Simulation summary

When thallium(I) metavanadate in P21/m, #11 is calculated with r2SCAN+rVV10, the net moment is 0.00 μB/atom.
When Pm8Al3N6 in P21/m, #11 is calculated with r2SCAN meta-GGA, the energy of formation is -1.30 eV/atom.
We ran r2SCAN meta-GGA on Pt4SnSi3 in P21, #4 and found that its energy of formation is -0.62 eV/atom.
We ran optB86b-vdW on LuYCu2O4 in R-3m and found that its density is 6.30 g/cm³ and its energy above competing phases is 19 meV/atom.
We ran r2SCAN+rVV10 on KLiAgSbSeS3 in P1 and found that its bulk modulus is 31 GPa.
We ran r2SCAN meta-GGA on Ca2Pd3O5 in Cmmm, #65 and found that its shear modulus is 59 GPa and its Young's modulus is 158 GPa.
When Mg3Al2Ge3As8 in I-43m, #217 is calculated with DFT (PBEsol), the density is 4.02 g/cm³ and the energy above competing phases is 71 meV/atom.
When the (10-10) surface of Ca2SeS in P63/mmc is calculated with r2SCAN+rVV10, the ionization energy is 5.20 eV.
When Sc8Si5 in I4/mcm, #140 is calculated with r2SCAN meta-GGA, the volume is 19.5 Å³/atom.
We ran r2SCAN meta-GGA on ScGaN2 in Pna21 and found that its electronic permittivity by r2SCAN is 5.87.
We ran DD-r2SCANH with spin-orbit coupling on Sr2Mg2ON2 in R-3m and found that its computed band gap is 3.91 eV.
When cesium hexafluorovanadate(V) in R-3, #148 is calculated with r2SCAN meta-GGA, the density is 3.65 g/cm³, the energy above competing phases is -150 meV/atom and the cohesive energy is 4.42 eV/atom.
When MoO3 (Pnma) is measured, the density is 4.692 g/cm³ (orthorhombic). When orthorhombic molybdic anhydride is calculated with r2SCAN+U, the density is 4.90 g/cm³ and the energy above competing phases is 61 meV/atom.
When a (110) slab of disilicon dinitride oxide in Cmc21, #36 is calculated with r2SCAN meta-GGA, the ionization energy is 6.92 eV.
We ran r2SCAN, with faces that a learned potential relaxed and DFT didn't on Mn8Fe6Si4Bi5 in Cmmm and found that its formation energy of a 5 nm particle, from slabs that a learned potential relaxed and DFT didn't is 0.156 eV per atom.
When LaBi15W8O48 in P1, #1 is calculated with r2SCAN+rVV10, the energy of formation is -1.99 eV/atom.
When a (001) slab of Rb2SeS4 in C2, #5 is calculated with r2SCAN+rVV10, the semilocal ionisation energy is 5.11 eV and the semilocal electron affinity is 3.49 eV.
When GeSi7 in P63mc is calculated with HSE06 hybrid DFT, the energy of formation is 0.02 eV/atom.
We ran r2SCAN meta-GGA on a (101) slab of YZn12 in I4/mmm, #139 and found that its surface energy is 1.07 J/m2.
We ran RPBE on Ho14Si4As13 in P-3m1, #164 (compare: mixture) (remark: 4f levels left out) and found that its volume in RPBE is 24.18 Å³ per atom and its formation energy in RPBE is -1.255 eV per atom.
When CoPdSn2Te2 in P21/c, #14 is calculated with DFT-LDA, the density is 8.70 g/cm³, the energy above competing phases is 40 meV/atom and the states at Fermi level is 0.34 per eV per atom.
When Nb3N2 in I4/mmm, #139 is calculated with r2SCAN meta-GGA, the volume is 12.3 Å³/atom.
When RaGe2O5 in P-1, #2 is calculated with HSE06 hybrid DFT, the net moment is 0.00 μB/atom.
When Fe2GeO4 (Fd-3m) is measured, the volume is 10.63 Å³/atom (diffraction). When Fe2GeO4 in Fd-3m is calculated with HSE06 hybrid DFT, the volume is 10.7 Å³/atom.
When GdBiO3 in Ama2 is calculated with r2SCAN meta-GGA, the shear modulus is 29 GPa and the Young's modulus is 75 GPa.
When the (10-10) surface of Hf5Si3N in P63/mcm is calculated with r2SCAN meta-GGA, the surface energy is 2.17 J/m2.
When Ba8Bi4Rh3IrO20 in P1, #1 is calculated with r2SCAN+rVV10, the density is 7.90 g/cm³, the energy above competing phases is 56 meV/atom and the cohesive energy is 5.06 eV/atom.
We ran r2SCAN meta-GGA on WCoBe in Imma, #74 and found that its density is 12.39 g/cm³, its energy above competing phases is 16 meV/atom, its cohesive energy is 5.64 eV/atom and its states at Fermi level is 0.60 per eV per atom.
When a (0001) slab of rosiaite-type lead metaantimonate is calculated with r2SCAN meta-GGA, the ionization energy is 5.95 eV.
When Zr3Fe3SiP2 in P-62m is calculated with r2SCAN meta-GGA, the shear modulus is 101 GPa and the Young's modulus is 250 GPa.
We ran r2SCAN meta-GGA on La4Ni3Ir in Pmm2, #25 and found that its net moment is 0.00 μB/atom.
We ran HSE06 hybrid DFT on smithsonite (zinc(II) carbonate) in R-3c, #167 and found that its computed band gap is 5.80 eV.